{"formula": "tetragonal BaNd2Sc2O7", "sg": "P4_2/mnm", "xc": "r²SCAN", "crystal density [g/cm^3]": 6.08, "energy relative to the most stable decomposition products [meV per atom]": -32}
{"formula": "tetragonal Ta3Co2Hg2", "sg": "I4/mmm", "xc": "r²SCAN", "cell volume per atom [Å^3/atom]": 16.8}
{"formula": "tetragonal TaNb2O3", "sg": "P4/mmm", "xc": "r²SCAN", "crystal density [g/cm^3]": 9.20, "energy relative to the most stable decomposition products [meV per atom]": 5, "cohesive energy of the solid [eV atom⁻¹]": 7.09, "N(EF) [per eV per atom]": 0.32}
{"formula": "trigonal Sc2MgC", "sg": "P3m1", "xc": "PBEsol", "crystal density [g/cm^3]": 2.78, "energy relative to the most stable decomposition products [meV per atom]": 60, "N(EF) [per eV per atom]": 0.69}
{"formula": "orthorhombic LaPt", "sg": "Pnma", "xc": "r²SCAN", "cell volume per atom [Å^3/atom]": 25.2}
{"formula": "hexagonal Co27Ag20Ge25Si", "sg": "P-62m", "xc": "r²SCAN", "crystal density [g/cm^3]": 8.72, "energy relative to the most stable decomposition products [meV per atom]": 78, "cohesive energy of the solid [eV atom⁻¹]": 3.93, "N(EF) [per eV per atom]": 0.33}
{"formula": "HfGeO4", "sg": "I41/amd", "xc": "r²SCAN", "remark": "without LO-TO splitting", "highest optical phonon frequency at Γ [cm^-1]": 921}
{"formula": "orthorhombic NaSc7V7O28(ClO4)", "sg": "Fmm2", "case": "(010) surface", "xc": "r²SCAN", "surface formation energy [J/m^2]": 0.51}
{"formula": "rhombohedral Mg4TeSe3", "sg": "R-3m", "xc": "r²SCAN+rVV10", "modulus of elasticity in shear [GPa]": 44, "Young's modulus E [GPa]": 106}
{"formula": "hexagonal RbCuAu4", "sg": "P-6m2", "xc": "r²SCAN", "cell volume per atom [Å^3/atom]": 21.1}
{"formula": "triclinic Ba11Hf5S23", "sg": "P-1", "xc": "r²SCAN+rVV10", "heat of formation [eV atom⁻¹]": -2.14}
{"formula": "cubic MgPdSn", "sg": "F-43m", "case": "(100) surface", "xc": "r²SCAN", "work function Φ [eV]": 4.09}
{"formula": "rhombohedral Ge2SeS", "sg": "R3m", "xc": "HSE06", "net magnetic moment μ [μB/atom]": 0.00}
{"formula": "Cd(OH)2", "sg": "P-3m1", "xc": "r²SCAN+D4", "bulk modulus B [GPa]": 53, "measured": "bulk modulus 37.6 GPa (powder, 300 K, X-ray diffraction in a diamond anvil cell)"}
{"formula": "hexagonal Y7Pd3", "sg": "P6_3mc", "case": "nonmagnetic calculation", "xc": "r²SCAN", "cell volume per atom [Å^3/atom]": 27.1}
{"formula": "monoclinic NaBiTeS", "sg": "P2_1/m", "xc": "HSE06", "theoretical energy gap [eV]": 1.77}